First-principles data

According to TASK, the beta-platinic oxide (001) surface (7.9 Å thin film) has a theoretical bandgap energy of 0.0 eV. Measurements on PtO2 (P-3m1) find a band gap of 1.8 eV (nanostructure, quoted from Jin et al.).

At the HSE06 level, the SrVZnF$_{6}$ (11$\bar{2}$0) surface (space group P312, #149) (10.8 Å thin film) shows a surface energy per unit area of 0.6 J m-2.

At the HSE06 level, Al$_{2}$BAs$_{3}$ (space group I$\bar{4}$m2, #119) shows a theoretical width of the largest electronic gap close to E$_{F}$ of 1.532 eV and a theoretical energy gap between occupied and unoccupied states of 1.532 eV.

According to PBEsol, Sc$_{4}$TaP$_{3}$N$_{2}$ (space group Imm2, #44) has a ΔH$_{f}$ of -1.4 eV atom⁻¹.

According to HSE06, a neutral Ni vacancy (VNi) (site 3 of 3) in Mn$_{4}$FeNi$_{5}$ (space group C2/m, #12) (30-site supercell) has a D(E) averaged from about 0.4 eV below to about 0.4 eV above E$_{F}$ of 0.207 states/eV per atom, a spin polarization near E$_{F}$ of 7.99 %, a total spin moment per cell of 74 μ_B and a largest local spin magnetic moment μ$_{spin}$ of 4.097 μ_B.

According to HSE06, Ag5Sn (space group Cmmm) has a D(E) averaged from about 0.2 eV below to about 0.2 eV above E$_{F}$ of 0.234 states/eV per atom.

At the vdW-DF-C09 level, a neutral Cu vacancy (VCu) (site 3 of 3) in Cu$_{3}$Zn (space group C2/m, #12) (Zn-rich environment, 32 atoms per supercell) (remark: doubtful: it includes the strain energy of another functional's geometry) shows a defect formation enthalpy ΔH$_{f}$ of 1.3 eV.

At the AFQMC level, aluminium antimonide (space group F$\bar{4}$3m, #216) shows a mean atomic volume of 29 Å3/atom. Experimentally, it has a volume of 28.86 Å³/atom (diffraction).

According to HSE06, O substituting for N (site 3 of 3) in Ti5NbC3N3 (space group P3m1) (1 in 12) (remark: doubtful: it includes the strain energy of another functional's geometry) has a substitution energy of -1.9 eV.

At the r2SCAN+D3(BJ) level, a sheet of TaPdTe5 (space group Cmcm) (2 layers) shows a vacuum work function of 4.8 eV.

According to HSE06, Al2SnWO8 (space group Cm) has a unit-cell parameter a of 12.16 Å, a lattice parameter b of 3.773 Å and a lattice parameter c of 6.454 Å.

At the r²SCAN level, Bi substituting for Ge (site 1 of 4) in Ge2Si (space group P-3m1) (1 in 24) shows a unit-cell parameter a of 3.987 Å, a lattice parameter c of 19.42 Å, a doped-site bond distance d$_{avg}$, averaged over the 4 nearest neighbours of 2.667 Å and a change in average atomic volume of 2.264 %.

At the MS0 level, the (110) surface of ScHf3Pt2 (space group Pmc21) (7.9 Å film) shows a D(E) averaged from about 0.2 eV below to about 0.2 eV above E$_{F}$ of 0.886 states/eV per atom.

At the PBEsol level, a P-on-As substitution (PAs) (site 3 of 4) in In$_{2}$Ga$_{2}$Al$_{3}$As$_{7}$ (space group Cm, #8) (1/14 substitution) shows a substitution energy of -0.2 eV.

According to PBEsol, Hf2RuGe2 (space group P4/mbm) has an incompressibility of 177 GPa.

According to r²SCAN, a neutral Te-on-Sn antisite (site 2 of 2) in SnPtS3Te (space group Cm) (24-atom cell) has a D(E) averaged from about 0.4 eV below to about 0.4 eV above E$_{F}$ of 0.123 states/eV per atom.